Calculated properties

With DFT (r2SCAN), we obtain for Sc2ZnN [P63/mmc] a B0 of 105 GPa.
With DFT (r2SCAN), we obtain for Ca2Pt2Sb [C2/c] a total magnetic moment per atom of 0.00 μB/atom.
Calculations on the (01-12) face of U2C2Se [P-3m1] with r2SCAN+rVV10 yield a workfunction of 3.78 eV.
Calculations on La2Fe2Co15 [R-3m] with DFT (r2SCAN) yield a ΔEf of -0.01 eV atom⁻¹.
With DFT (r2SCAN), we obtain for TaVO5 [Pnma] a ΔEf of -2.83 eV atom⁻¹.
With hybrid DFT (HSE06), we obtain for LaTiO2N [I212121] an atomic volume of 12.2 Å³ per atom.
With DFT (r2SCAN), we obtain for Li3Rh2Zn4 [P-3m1] an atomic volume of 13.4 Å³ per atom.
With DFT (r2SCAN), we obtain for the (012) face of Sc2Au [Pnma] a surface energy per unit area of 1.55 J m⁻².
With DFT (r2SCAN), we obtain for the (111) surface of HfTa5C6 [C2/m] a r²SCAN adsorption energy of F of -2.529 eV.
Calculations on beta-PbF2 with hybrid DFT (HSE06) yield a calculated direct band gap of 5.86 eV and a calculated band gap including spin-orbit coupling of 5.33 eV. When it is measured, the band gap is 5.84 eV (298 K, reflectance) and the band gap is 5.0 eV (CaF2 type, approximate).
Calculations on the (0001) face of KZrS2 [R-3m] with r2SCAN+rVV10 yield a surface energy per unit area of 0.66 J m⁻².
With DFT (r2SCAN), we obtain for Zn2Ga2O5 [P63/mmc] a calculated bandgap of 1.76 eV.
With DFT (r2SCAN), we obtain for Pb3(AsO4)2 [R-3m] a r2SCAN-calculated ε_inf of 4.75.
Calculations on AcPdSi [P63/mmc] with DFT (r2SCAN) yield a total magnetic moment per atom of 0.00 μB/atom.
With HSEsol, we obtain for Mg12Cd4Te15Se [R3m] a ΔEf of -0.91 eV atom⁻¹.
Calculations on KFeAs2O7 [P-1] with r2SCAN+rVV10 yield a modulus of rigidity (G) of 31 GPa and a Young's modulus of 76 GPa.